Simulation summary

formula  space group  system  measured  theory  remark  ΔH_f [eV/atom]
θ-Al2O3  C2/m  -  Al2O3 (phase not stated): formation enthalpy = -389.5 kcal/mol  DFT-PBE  doubtful: it includes the strain energy of another functional's geometry  -2.99
Ni₃Pd₅Ag₂Cu₂In₄  No. 8  -  -  DFT-r2SCAN  -  -0.21
Hf6ZrSnO16  Amm2  -  -  DFT (LDA)  doubtful: it includes the strain energy of another functional's geometry  -3.67
Pb₂SSe  No. 166  -  -  DFT-PBE  -  -0.55
wurtzite cadmium monosulfide  -  -  formation enthalpy = -162 kJ/mol (α (hexagonal), 298 K)  SCAN  doubtful: it includes the strain energy of another functional's geometry  -0.77
Pd3PtGe2Si2  Pm  -  -  DFT-PBEsol  -  -0.58
Ti₃IrSi₄  No. 6  -  -  DFT-r2SCAN  -  -0.65
Sn₂GeSi₉  No. 8  -  -  WC  doubtful: it includes the strain energy of another functional's geometry  0.09
In8P3As2Sb3  Pm  -  -  DFT-PBEsol  -  -0.11
MgZn₂As₂P₄  No. 111  -  -  PET-MAD-S 1.6 (machine-learned potential)  -  0.02
SnGe₂S₂O₄  No. 1  -  -  MACE-MPA-0+D3(BJ) (machine-learned potential)  -  -1.26
Pd₂BiSb  No. 187  -  -  MACE-MPA-0 (machine-learned potential)  -  -0.39
Zr₃Ta₃Al₂C₄  No. 164  -  -  DFT-PBEsol  -  -0.75
CaCuP  No. 194  -  -  DFT-PBEsol  -  -0.90
ZrNb₂CN₂  No. 71  -  -  DFT-PBEsol  -  -1.25
chalcopyrite copper thiogallate  No. 122  -  -  PBE+D3  doubtful: it includes the strain energy of another functional's geometry  -0.72
Sn₈Ge₄PbSi₃  No. 156  -  -  DFT (LDA)  doubtful: it includes the strain energy of another functional's geometry  0.17
hexagonal Laves phase ZrOs₂  -  -  -  DFT (LDA)  doubtful: it includes the strain energy of another functional's geometry  -0.37
Hf₂Ti₂CN  No. 65  -  -  rev-vdW-DF2  doubtful: it includes the strain energy of another functional's geometry  -1.13
CdMg3Se2Te2  Cmm2  -  -  DFT-r2SCAN  doubtful: it includes the strain energy of another functional's geometry  -1.09
HfZr3Nb4N8  P-6m2  -  -  DFT (LDA)  doubtful: it includes the strain energy of another functional's geometry  -1.78
Pd4Si3Ge  Pm  -  -  DFT-PBEsol  -  -0.58
c-boron monophosphide  -  -  formation enthalpy = -115 kJ/mol (give or take 0.024, from β-rhombohedral boron and white phosphorus, at 298 K, by fluorine combustion calorimetry)  PET-MAD-S 1.6 (machine-learned potential)  -  -0.50
ThCr₂B₆  No. 71  -  -  r²SCAN+rVV10  -  -0.57
BAs  P63/mmc  sheet, 1 layer  -  DFT-r2SCAN  doubtful: it includes the strain energy of another functional's geometry  0.32
SrCaTiRuO6  Pmmm  -  -  SevenNet-l3i5 (machine-learned potential)  -  -2.42
CdHg₄ZnSe₃Te₃  No. 8  -  -  DFT-PBEsol  -  -0.26
GePb3C3Sn  Pmm2  -  -  r²SCAN+rVV10  doubtful: it includes the strain energy of another functional's geometry  1.08
Sc3AlN4  Pm-3m  -  -  PET-OMat-S (machine-learned potential)  -  -1.68
SrPb₂BaHF₇  No. 38  -  -  DFT-PBEsol  -  -2.72
GeBiSbTe₄  No. 160  -  -  MS2  doubtful: it includes the strain energy of another functional's geometry  -0.14
HfZrAs2  P-6m2  -  -  DFT-r2SCAN  -  -1.25